Computed values

Q: What does PBEsol give for Cd2CoV (P4/mmm)?
A: The volume is 15.9 Å³ per atom.

Task: estimate the HSE06+D3 result for C10H10F6ClN2P (C2/m) (+4.5% shear deformation between [100] and [010]).
Answer: hole mass (harmonic mean over directions) 8.032 m_e, energy relative to the unstrained cell 0.149 meV/atom and shear stress 0.048 GPa

Task: estimate the evGW0@r2SCAN result for GeLiNaO6Te (R3).
Answer: calculated smallest direct gap 6.802 eV

Q: What does r2SCAN give for Al3Ni5 (P3m1)?
A: The transverse speed of sound in a polycrystal is 3.126 km/s and the elastic Debye temperature is 455.6 K.

Task: estimate the HSE06 result for MAX-phase CGaV2.
Answer: density of states within about 0.2 eV of the Fermi level 0.415 states/eV per atom

Task: estimate the r2SCAN result for AgTi3 (Pm-3m).
Answer: volume 17.0 Å³ per atom
In experiments on AgTi3 (P4/mmm), the volume is 17.31 Å³/atom (diffraction).

Task: estimate the PBEsol result for BaO6SbV (P312) (same cell size and shape as BaTaSbO6).
Answer: onset of strong absorption (10 per μm) 2.415 eV, reflectance at 589 nm 21.88 %, refractive index at 589 nm 2.739, extinction coefficient at 589 nm 0.208, refractive index at 193 nm 1.609 and extinction coefficient at 193 nm 0.782

Q: What does rev-vdW-DF2 give for Mo2Se4Te2W (P-6m2)?
A: The volume is 22.7 Å³ per atom.

Task: estimate the HSE06 result for CaGe2P2 (R-3m) (ε_biax = +1.6% in the (0001) plane, all other strains zero).
Answer: density of states within about 0.2 eV of the Fermi level 0.039 states/eV per atom

Task: estimate the PBEsol result for FeNi2V (P4/mmm) (+1% isotropic strain within the (001) plane) (remark: doubtful).
Answer: net magnetic moment 0.22 μB per atom

Task: estimate the PBEsol result for Ni8Zn (I4/mmm).
Answer: density of states within about 0.2 eV of the Fermi level 1.553 states/eV per atom, spin polarisation near the Fermi level -69.19 %, shear modulus (Hill average) 96.95 GPa, Young's modulus (Hill average) 253.1 GPa, elastic constant C11 373.8 GPa and elastic constant C12 97.56 GPa

Q: What does r2SCAN give for Co3MoSi2 (P4/mmm) (same cell size and shape as MoRu3Si2)?
A: The transverse speed of sound in a polycrystal is 2.649 km/s and the elastic Debye temperature is 373.7 K.

Q: What does M06-SX give for S2Ta (R-3m) (4 GPa)?
A: The calculated band gap is 0.00 eV.

Q: What does r2SCAN give for BiNbO4 (Cmc2_1) (remark: doubtful: the result may have an error that comes from the set-up or the analysis)?
A: The mean electron effective mass is 0.90 electron masses.

Task: estimate the r2SCAN result for O2P (I4_1/amd).
Answer: density of states within about 0.2 eV of the Fermi level 0.265 states/eV per atom

Task: estimate the r2SCAN result for In2O3 (C2/m) (+3% isotropic strain within the (001) plane) (remark: doubtful).
Answer: hole mass (harmonic mean over directions) 3.069 m_e

Task: estimate the PBE0 result for O4SeZn (I4_1/a) (same cell size and shape as ZnMoO4).
Answer: calculated band gap 4.12 eV

Q: What does HSE06+D3(BJ) give for P (Pa-3) (1.5 GPa)?
A: The calculated band gap is 0.00 eV.
Experimentally, P (A17, Cmce) at ambient pressure has a band gap of 0.3 eV.

Q: What does HSE06+D3 give for S4Se6Sn4Ti (P3m1) (remark: doubtful)?
A: The mean electron effective mass is 0.82 electron masses.

Q: What does HSE06 give for CrIO6Tl (C2) (ferromagnetic alignment) (remark: doubtful)?
A: The calculated band gap is 1.36 eV.

Q: What does r2SCAN+D3(BJ) give for C10H10Cl2HgN6O2 (P-1) (3 GPa)?
A: The volume is 9.6 Å³ per atom.
In the lab, C10H10Cl2HgN6O2 (P-1) at ambient pressure shows a volume of 11.54 Å³/atom (298 K, diffraction).

Task: estimate the PBEsol result for AuSi4As2 (C2/m).
Answer: formation energy 0.10 eV per atom

Task: estimate the r2SCAN-L result for Ge2Ru4Si2TiZr2 (Immm) (remark: doubtful: it includes the strain energy of another functional's geometry).
Answer: formation energy -0.62 eV per atom

Task: estimate the r2SCAN result for CdIn4Sb4S (R3m).
Answer: formation energy -0.32 eV per atom